Formula, Space group, Case, experiment, Method, Remark, Calculated maximum gap around the Fermi energy [eV], Calculated HOMO-LUMO gap [eV]
PbTe, I4/mmm, "neutral V_Te, +1% biaxial strain in the (001) plane, 32-atom supercell", "undoped PbTe (phase not stated): band gap 0.3 eV (thermal gap from high-temperature conductivity, approximate, intrinsic conductivity slope)", DFT (LDA), -, 0.301, 0.301
ilmenite-type MgSnO3, R-3, "Sb substituting for Mg, 1 in 8", "MgSnO3 (phase not stated): optical gap 3.38 eV (film, direct allowed, spray-deposited from 1:1 Mg:Sn solution, annealed at 500 C, Tauc plot)", DFT-r2SCAN, -, 1.776, 0.000
WMoS2Se2, P-6m2, "neutral V_Se, biaxial ε∥ = -1.5%, (0001) plane in the ordered lattice's basis, cell size 24 atoms", "WMoS2Se2 (alloy, P63/mmc): optical gap 1.74 eV (nanostructure, UV-Vis absorbance)", DFT-HSE06, -, 0.812, 0.812
AlIn3P4, P-43m, "Si substituting for Al, 1 in 4", "AlIn3P4 (alloy, P63mc): band gap 2.05 eV (nanostructure, 300 K, cathodoluminescence)", DFT-PBEsol, -, 1.071, 0.000
HfGe2SiO8, Pmmm, "In_Ge (site 1 of 2), substituted fraction x = 1/6", -, DFT-PBE, "doubtful: the moment doesn't fit the electron count, so bands are partly filled on this k-mesh", 1.591, 0.000
HfZr3O8, Amm2, "neutral V_O (site 5 of 6), supercell of 24 atoms", -, DFT-PBEsol, -, 2.835, 0.940
WMoS4, -, "neutral S_W in a sheet, supercell of 36 atoms", -, GFN1-xTB (tight binding), -, 0.577, 0.514
CuI, R3m, "Zn_Cu (site 4 of 4), 25% Zn-doped", undoped CuI (F-43m): band gap 2.95 eV (298 K), DFT-PBE, "doubtful: the moment doesn't fit the electron count, so bands are partly filled on this k-mesh", 0.854, 0.000
SiGe, Cm, "Pb_Ge (site 2 of 7), substituted fraction x = 1/21", "Si0.5Ge0.5 (alloy, amorphous): optical gap 1.45 eV (film, hydrogenated a-Si,Ge:H, about 50 at.% Ge, glow discharge, Tauc plot)", PW91, -, 0.273, 0.273
Hf2SSe3, P3m1, -, "Hf2SSe3 (alloy, P-3m1): band gap 1.35 eV (300 K, optical absorption edge)", PBE+D3(BJ), -, 0.249, 0.249
Li8I7Br, Fmmm, close pair, -, DFT-r2SCAN, -, 4.906, 4.906
LiSbTe2, R-3m, "neutral Sb_Te, biaxial ε∥ = -1%, (0001) plane in the ordered lattice's basis, cell size 28 atoms", -, PBE+D3(BJ), -, 0.625, 0.000